{"compound": "TaNb8", "space_group": "I4/mmm", "method": "DFT (r2SCAN)", "V/N [Å³ per atom]": 18.0}
{"compound": "GdBN2", "space_group": "R-3c, no. 167", "method": "DFT (r2SCAN)", "V/N [Å³ per atom]": 11.5}
{"compound": "NiTbGe2", "space_group": "Cmcm, no. 63", "method": "DFT (PBEsol)", "V/N [Å³ per atom]": 17.3, "measured": "volume = 17.06 Å³/atom (diffraction)"}
{"compound": "La3AuN", "space_group": "Pnma", "method": "r2SCAN+rVV10", "V/N [Å³ per atom]": 25.3}
{"compound": "FeLa2O5", "space_group": "P21/c, no. 14", "method": "hybrid DFT (HSE06)", "V/N [Å³ per atom]": 15.2}
{"compound": "Fe2TiO5", "space_group": "Cmcm", "method": "hybrid DFT (HSE06)", "V/N [Å³ per atom]": 11.3, "measured": "volume = 11.32 Å³/atom (diffraction)"}
{"compound": "AlZnDy", "space_group": "P63/mmc, no. 194", "method": "DFT (r2SCAN)", "V/N [Å³ per atom]": 20.4}
{"compound": "TaV3Te8", "space_group": "P-6m2", "method": "r2SCAN+rVV10", "V/N [Å³ per atom]": 26.4}
{"compound": "In4GeBi4", "space_group": "I4/m", "method": "r2SCAN+rVV10", "V/N [Å³ per atom]": 27.8}
{"compound": "monoclinic lutetia", "space_group": "C2/m, no. 12", "method": "DFT (r2SCAN)", "V/N [Å³ per atom]": 12.8, "measured": "Lu2O3 (I213): volume = 14.02 Å³/atom (diffraction)"}
{"compound": "GaBi15Gd16O48", "space_group": "R3, no. 146", "method": "DFT (r2SCAN)", "V/N [Å³ per atom]": 15.6}
{"compound": "Zn2Si2As3P", "space_group": "C2", "method": "HSE06+D3", "V/N [Å³ per atom]": 20.2}
{"compound": "Mn2LuGe2", "space_group": "I4/mmm, no. 139", "method": "DFT (r2SCAN)", "V/N [Å³ per atom]": 17.2}
{"compound": "Ni2CuO4", "space_group": "C2/m, no. 12", "method": "r2SCANh", "V/N [Å³ per atom]": 9.7}
{"compound": "stannite InZn2CuS4", "method": "DFT (r2SCAN)", "V/N [Å³ per atom]": 20.4}
{"compound": "chrome carbide", "space_group": "Cmcm, no. 63", "method": "DFT (PBEsol)", "V/N [Å³ per atom]": 8.7, "measured": "Cr3C2 (Pnma): volume = 8.98 Å³/atom (diffraction)"}
{"compound": "Sc5SbSe4", "space_group": "Immm, no. 71", "method": "DFT (r2SCAN)", "V/N [Å³ per atom]": 21.4}
{"compound": "pyrite-type nickel disulfide", "space_group": "Pa-3, no. 205", "method": "DFT (r2SCAN)", "V/N [Å³ per atom]": 15.4, "measured": "volume = 15.24 Å³/atom (135 K, diffraction)"}
{"compound": "V7IrCa12O32", "space_group": "P1, no. 1", "method": "DFT (r2SCAN)", "V/N [Å³ per atom]": 12.8}
{"compound": "Sb2TeSe2", "space_group": "R3m, no. 160", "method": "r2SCAN+rVV10", "V/N [Å³ per atom]": 29.1, "measured": "volume = 28.79 Å³/atom (diffraction)"}
{"compound": "In7La24BO48", "space_group": "Cm, no. 8", "method": "r2SCANh", "V/N [Å³ per atom]": 16.2}
{"compound": "Cs2LiSbCl6", "space_group": "Fm-3m", "method": "r2SCAN+rVV10", "V/N [Å³ per atom]": 28.2}
{"compound": "MoZr3N6", "space_group": "Cmc21, no. 36", "method": "DFT (r2SCAN)", "V/N [Å³ per atom]": 12.4}
{"compound": "double perovskite barium indium niobate", "method": "r2SCAN+rVV10", "V/N [Å³ per atom]": 14.2}